r2SCAN meta-GGA gives RbLaS2 (R-3m) an energy of formation of -2.19 eV per atom. r2SCAN meta-GGA gives monoclinic SnKRbO<sub>3</sub> (C2/c, monoclinic) an energy of formation of -1.77 eV per atom. r2SCAN+D4 predicts that monoclinic platinum disulfide (P2<sub>1</sub>/c, monoclinic) has an energy of formation of -0.40 eV per atom. Experimentally, PtS2 (P-3m1) has a formation enthalpy of -110.1 kJ/mol (298 K). r2SCAN meta-GGA predicts that orthorhombic PtY (Cmcm, orthorhombic) has an energy of formation of -1.34 eV per atom. When PtY (Pnma) is measured, the formation enthalpy is -208 kJ/mol, or -1.078 eV/atom (powder, direct synthesis calorimetry at 1473 K). r2SCAN meta-GGA predicts that langbeinite (sulfate of potash magnesia) has an energy of formation of -2.13 eV per atom. BEEF-vdW predicts that monoclinic AlRu<sub>2</sub>Lu<sub>2</sub> (C2/c, monoclinic) has an energy of formation of -0.49 eV per atom. r2SCAN+rVV10 predicts that tetragonal PaTh<sub>2</sub>SbO<sub>5</sub> (P4/nmm, tetragonal) has an energy of formation of -3.52 eV per atom. r2SCAN meta-GGA gives hexagonal Co<sub>11</sub>Tm<sub>3</sub>B<sub>4</sub> (P6/mmm, hexagonal) an energy of formation of -0.33 eV per atom. r2SCAN meta-GGA gives tetragonal Rh<sub>2</sub>UB<sub>2</sub>C (I4/mmm, tetragonal) an energy of formation of -0.56 eV per atom. r2SCAN meta-GGA gives tetragonal PbTl<sub>2</sub>Pd<sub>9</sub> (P4/mmm, tetragonal) an energy of formation of -0.24 eV per atom. r2SCAN+rVV10 predicts that PbHgF6 (R-3) has an energy of formation of -1.93 eV per atom. r2SCAN meta-GGA gives LaYCu4 (Immm) an energy of formation of -0.21 eV per atom. r2SCAN meta-GGA predicts that orthorhombic TiLi<sub>2</sub>TeO<sub>6</sub> (Pnn2, orthorhombic) has an energy of formation of -2.19 eV per atom. r2SCAN meta-GGA predicts that tetragonal GeVSe (P4/nmm, tetragonal) (without spin polarization) has an energy of formation of -0.29 eV per atom. r2SCAN meta-GGA predicts that tetragonal LuLiO<sub>2</sub> (I4<sub>1</sub>/amd, tetragonal) has an energy of formation of -3.17 eV per atom. r2SCAN meta-GGA predicts that orthorhombic PbSbF<sub>5</sub> (Pbcm, orthorhombic) has an energy of formation of -2.54 eV per atom. r2SCAN meta-GGA gives hexagonal Mo<sub>2</sub>Y<sub>3</sub>Si<sub>3</sub> (P6<sub>3</sub>/mcm, hexagonal) an energy of formation of -0.52 eV per atom. r2SCAN meta-GGA predicts that cryolite-type sodium hexafluorogallate has an energy of formation of -3.02 eV per atom. r2SCAN meta-GGA gives orthorhombic Ni<sub>2</sub>CoTi (Ama2, orthorhombic) an energy of formation of -0.33 eV per atom. r2SCAN+rVV10 gives LaBS3 (Pna21) an energy of formation of -1.57 eV per atom. r2SCAN meta-GGA predicts that orthorhombic Sc<sub>3</sub>CaGe<sub>4</sub> (Pmm2, orthorhombic) has an energy of formation of -0.80 eV per atom. r2SCAN meta-GGA gives orthorhombic VLi<sub>2</sub>CsO<sub>4</sub> (Imm2, orthorhombic) an energy of formation of -2.39 eV per atom. r2SCAN meta-GGA gives hexagonal AlHfB<sub>4</sub> (P6/mmm, hexagonal) an energy of formation of -0.48 eV per atom. r2SCAN meta-GGA gives triclinic Ga<sub>7</sub>Hg<sub>2</sub>Cu<sub>7</sub>Cl<sub>32</sub> (P1, triclinic) an energy of formation of -1.03 eV per atom. r2SCAN meta-GGA predicts that CaCuN (P4/mmm) has an energy of formation of -0.57 eV per atom. r2SCAN+rVV10 predicts that chalcopyrite LiInTe2 (I-42d) has an energy of formation of -0.75 eV per atom. r2SCAN+rVV10 predicts that monoclinic Al<sub>2</sub>CdSiSe<sub>6</sub> (C2, monoclinic) has an energy of formation of -0.79 eV per atom. r2SCAN+rVV10 predicts that Li2TiO3 (C2/m) has an energy of formation of -2.91 eV per atom. In the lab, Li2TiO3 (C2/c) shows a formation enthalpy of -1670.7 kJ/mol (298.15 K). r2SCAN meta-GGA predicts that rhombohedral Pd<sub>2</sub>YCa (R3, rhombohedral) has an energy of formation of -0.75 eV per atom. r2SCAN meta-GGA predicts that rhombohedral Tl<sub>2</sub>Zr<sub>3</sub>C<sub>2</sub> (R-3m, rhombohedral) has an energy of formation of -0.67 eV per atom. r2SCAN+rVV10 gives rhombohedral boron monoselenide (R3m, rhombohedral) an energy of formation of -0.21 eV per atom. r2SCAN+rVV10 gives orthorhombic TiThF<sub>8</sub> (Amm2, orthorhombic) an energy of formation of -4.00 eV per atom.